* Sr2RuBiO6 (Fm-3m): HSE06 largest spin moment on one atom 2.229 μB
* calcite-type FeBO$_{3}$ (R$\bar{3}$c, #167), -1% strain applied along the [0001] axis: LDA largest spin moment on one atom 4.002 μB; vs expt.: unstrained FeBO3 (R-3c): ordered moment = 4.7 μB (for Fe, at 77 K)
* cubic double perovskite Ba$_{2}$GdNbO$_{6}$: r2SCAN largest spin moment on one atom 6.739 μB
* GdAg3Cl6 (R-3): PBE+U largest spin moment on one atom 6.850 μB
* YCr$_{2}$AlO$_{6}$ (R3, #146), R3-ordered, unlike-pair fraction 100%: r2SCAN largest spin moment on one atom 2.583 μB
* Ba2FeGaO5 (Ima2): r2SCAN largest spin moment on one atom 4.010 μB
* Cr$_{3}$Sn (Pm$\bar{3}$n, #223), keeping the Cr$_{3}$Al lattice: PBEsol largest spin moment on one atom 0.000 μB, Poisson's ratio (Hill average) 0.324, longitudinal speed of sound in a polycrystal 7.564 km/s, transverse speed of sound in a polycrystal 3.862 km/s, elastic Debye temperature 567.1 K
* CoPt2Pd (P4/mmm), spins up-down-up-down: WC largest spin moment on one atom 1.811 μB
* Sr$_{2}$FeZnO$_{6}$ (Fm$\bar{3}$m, #225): PBEsol (remark: doubtful: two programs disagree under PBEsol) largest spin moment on one atom 2.268 μB
* TiVO$_{3}$ (R3c, #161): PBE+U largest spin moment on one atom 2.450 μB
* MgMnH$_{6}$ (P312, #149): PBEsol (remark: not the ground state) largest spin moment on one atom 2.947 μB
* Sc$_{2}$CuGeO$_{5}$ (P3m1, #156): HSE06 largest spin moment on one atom 0.351 μB
* Eu$_{2}$Y$_{4}$FeCu (Pmc2$_{1}$, #26): PBE+U largest spin moment on one atom 6.800 μB
* TlCrF$_{6}$ (R$\bar{3}$, #148), -0.75% isotropic strain within the (0001) plane: HSE06 largest spin moment on one atom 2.561 μB
* NaAc$_{2}$FeSe$_{6}$ (Fm$\bar{3}$m, #225): HISS largest spin moment on one atom 3.561 μB
* weberite-type Gd$_{3}$NbO$_{7}$ (C222$_{1}$, #20): TM largest spin moment on one atom 6.749 μB
* L12 CoPt$_{3}$, +0.75% strain applied along the [110] axis: BEEF-vdW largest spin moment on one atom 2.044 μB, uniaxial stress, positive in tension 1.659 GPa; vs expt.: unstrained CoPt3 (Cu3Au type, Pm-3m): ordered moment = 1.64 μB (for Co, atomically ordered)
* PuH3 (P63/mmc): r2SCAN largest spin moment on one atom 4.136 μB
* Mn$_{3}$AsCl$_{2}$Br (Pm, #6), keeping the Cd$_{3}$AsCl$_{2}$Br lattice: HSE06 largest spin moment on one atom 4.588 μB
* Fe$_{2}$TeS$_{6}$ (P4$_{2}$/mnm, #136): HSEsol largest spin moment on one atom 3.021 μB
* TiTaO$_{4}$ (P2/c, #13): HISS largest spin moment on one atom 0.786 μB
* BaGdFe$_{4}$O$_{7}$ (I$\bar{4}$, #82): HSE06 largest spin moment on one atom 6.866 μB
* FeMnO$_{3}$ (P2$_{1}$/m, #11), at p = 8 GPa: MGGAC largest spin moment on one atom 3.828 μB
* ScInGaCrO6 (R3): LDA largest spin moment on one atom 2.769 μB
* Mg7NiO8 (P4/mmm): r2SCAN largest spin moment on one atom 1.682 μB
* Co2PdGeSi2 (P4/mmm), at 3 GPa: PBEsol+SOC largest spin moment on one atom 0.493 μB, largest orbital moment on one atom, in size 0.021 μB
* BaFe$_{4}$O$_{7}$ (P6$_{3}$/m, #176), +1.5% strain applied along the [1$\bar{1}$00] axis: HSE12 (remark: not the ground state) largest spin moment on one atom 4.253 μB
* wolframite-type NiMoO$_{4}$ (P2/c, #13), -3% isotropic strain within the (001) plane: r2SCAN largest spin moment on one atom 1.606 μB, energy relative to the unstrained cell 18.53 meV/atom, mean in-plane stress, positive in tension -9.407 GPa; vs expt.: unstrained NiMoO4 (C2/m): ordered moment = 1.45 μB (for Ni, 1.5 K, neutron powder diffraction)
* Cd$_{2}$FeHgTe$_{4}$ (Pmm2, #25): PBEsol largest spin moment on one atom 3.066 μB
* RbCrTe$_{2}$O$_{8}$ (P$\bar{3}$, #147): PBEsol largest spin moment on one atom 2.579 μB
* RuTiTaO6 (P42nm), -0.5% biaxial strain in the (001) plane: r2SCAN largest spin moment on one atom 0.823 μB, energy relative to the unstrained cell 0.684 meV/atom, mean in-plane stress, positive in tension -1.717 GPa
* ErSeI (Pmmn), +1% biaxial strain in the (001) plane, other dimensions held: r2SCAN+D3(BJ) (remark: not the ground state) largest spin moment on one atom 2.850 μB